Task: estimate the PBEsol result for the (001) surface of Ag4Cu [C2/c] (9.2 Å film).
Answer: electron work function 4.67 eV

Q: What does MS-PBEl give for La2SnGe2 [P4/mbm, No. 127]?
A: The DOS within ~0.4 eV of E_F is 0.451 states/eV per atom.

Task: estimate the LDA result for a scandium-on-tin substitution in 4H-tin disulfide (1/8 substitution).
Answer: computed widest DOS gap near the Fermi level E_F 0.618 eV and computed HOMO-LUMO gap 0.000 eV
As measured, undoped SnS2 (4-layer polytype, P63mc) has a band gap of 2.22 eV (optical absorption).

Q: What does HSE06 give for the (100) surface plane of ordered Mg0.4Zn0.6Se [I-4m2, No. 119] (t_film = 8.1 Å)?
A: The surface energy γ is 0.40 J m⁻².

Q: What does r2SCAN+SOC give for a neutral gallium-site vacancy in Ir2Ga [P2/m, No. 10] (Ga-rich limit, 24-atom supercell) (remark: doubtful: it includes the strain energy of another functional's geometry)?
A: The defect formation enthalpy ΔH_f is 2.33 eV.

Task: estimate the rev-vdW-DF2 result for the (110) surface plane of Hf2NbCN2 [I4mm, No. 107] (t_film = 11.2 Å).
Answer: electron work function 3.12 eV

Task: estimate the PET-OMat-S (machine-learned potential) result for an iridium-on-cadmium substitution in wurtzite cadmium sulfide [P6_3mc, No. 186] (1/18 substitution).
Answer: substitution energy 3.52 eV

Q: What does LDA give for a neutral Ag vacancy (site 1 of 2) in Ag2CuSiS4 [I-4] (32-atom cell) (remark: doubtful: the average over energy may be far from the value at the Fermi level itself, and can even change the other way)?
A: The DOS within ~0.4 eV of E_F is 0.608 states/eV per atom.

Q: What does r2SCAN give for the (010) surface plane of TiRu6Si5 [Cmmm, No. 65] (t_film = 12.4 Å)?
A: The average nearest-neighbor distance is 2.482 Å, the film thickness (nucleus to nucleus) is 10.54 Å and the minimum distance between any two atoms is 2.442 Å.

Task: estimate the PBEsol result for a boron-on-zinc substitution (site 2 of 4) in ordered ZnS0.75Se0.25 [Pmc2_1, No. 26] (1/16 substitution) (remark: doubtful: the moment doesn't fit the electron count, so bands are partly filled on this k-mesh).
Answer: net spin magnetization integrated over the cell 0.630 μ_B and maximum local spin moment 0.098 μ_B

Task: estimate the r2SCAN result for an aluminum-on-germanium substitution (8-fold site) in PdNi5PtGe4 [P3m1, No. 156] (1/12 substitution).
Answer: DOS within ~0.4 eV of E_F 0.528 states/eV per atom

Task: estimate the HISS result for ScNi6P4 [P-6m2, No. 187].
Answer: DOS within ~0.4 eV of E_F 0.275 states/eV per atom

Task: estimate the LDA result for Bi2STeCl2 [P3m1, No. 156].
Answer: computed widest DOS gap near the Fermi level E_F 0.918 eV and computed HOMO-LUMO gap 0.918 eV

Task: estimate the PBEsol+DMFT result for a neutral nickel-site vacancy in Rb4NiO4 [C2/m, No. 12] (36-atom simulation cell).
Answer: maximum long-time d-shell magnetic moment in the paramagnetic phase 1.425 μ_B and largest instantaneous d-shell magnetic moment 1.746 μ_B

Q: What does r2SCAN give for Co2Ag3Cu3 [C2/m, No. 12]?
A: The magnetization M is 0.46 μB/atom.

Task: estimate the SG4 result for Ga substituting for Al in InAlB4N6 [P3m1] (1 in 4) (remark: doubtful: it includes the strain energy of another functional's geometry).
Answer: substitution energy 1.81 eV

Q: What does optB88-vdW give for the (110) surface plane of Mn2Au3Al [P4mm, No. 99] (t_film = 9.5 Å)?
A: The DOS within ~0.2 eV of E_F is 0.439 states/eV per atom, the DOS spin polarization near E_F is -30.06 % and the maximum local spin moment is 4.192 μ_B.

Q: What does r2SCAN give for the (10-10) surface plane of K2AgVCl6 [P-3m1, No. 164] (t_film = 17.8 Å) (remark: doubtful: the reference from which the result counts may be unsound)?
A: The surface energy γ is 0.00 J m⁻².

Q: What does optB88-vdW give for a neutral tantalum-site vacancy in ordered Ta0.8Nb0.2 [I4/m, No. 87] (Nb-rich limit, 25-atom supercell) (remark: doubtful: it includes the strain energy of another functional's geometry)?
A: The defect formation enthalpy ΔH_f is 2.99 eV.

Q: What does HSE06 give for a neutral indium-site vacancy (site 7 of 7) in ordered In0.875Al0.125As0.625Sb0.375 [Pm, No. 6] (32-atom simulation cell) (remark: doubtful)?
A: The net spin magnetization integrated over the cell is 0.001 μ_B and the maximum local spin moment is 0.000 μ_B.

Task: estimate the MACE-MPA-0 (machine-learned potential) result for aluminum antimonide [P6_3/mmc, No. 194].
Answer: polycrystalline shear modulus in the Voigt-Reuss-Hill approximation 16.37 GPa, Hill Young's modulus E_H 44.38 GPa, C11 72.99 GPa, C12 42.43 GPa, C13 43.76 GPa and C33 58.31 GPa
When AlSb (F-43m) is measured, the shear modulus is 32.5 GPa (isotropic average). When AlSb (zincblende, F-43m) is measured, the Young's modulus is 79.4 GPa (isotropic polycrystal average).

Q: What does rev-vdW-DF2 give for a cadmium-on-silver substitution (11-fold site) in YAg6Al4 [P-6m2, No. 187] (1/18 substitution) (remark: doubtful: it includes the strain energy of another functional's geometry)?
A: The substitution energy is 0.23 eV.

Q: What does LDA give for a two-dimensional (2D) nanosheet of PbCdI4 [C2/m, No. 12] (1-layer) (remark: doubtful: it includes the strain energy of another functional's geometry)?
A: The formation energy per atom is -0.85 eV atom⁻¹.

Q: What does HSE06 give for Ac2CoCuO6 [C2/m]?
A: The maximum local spin moment is 1.049 μ_B.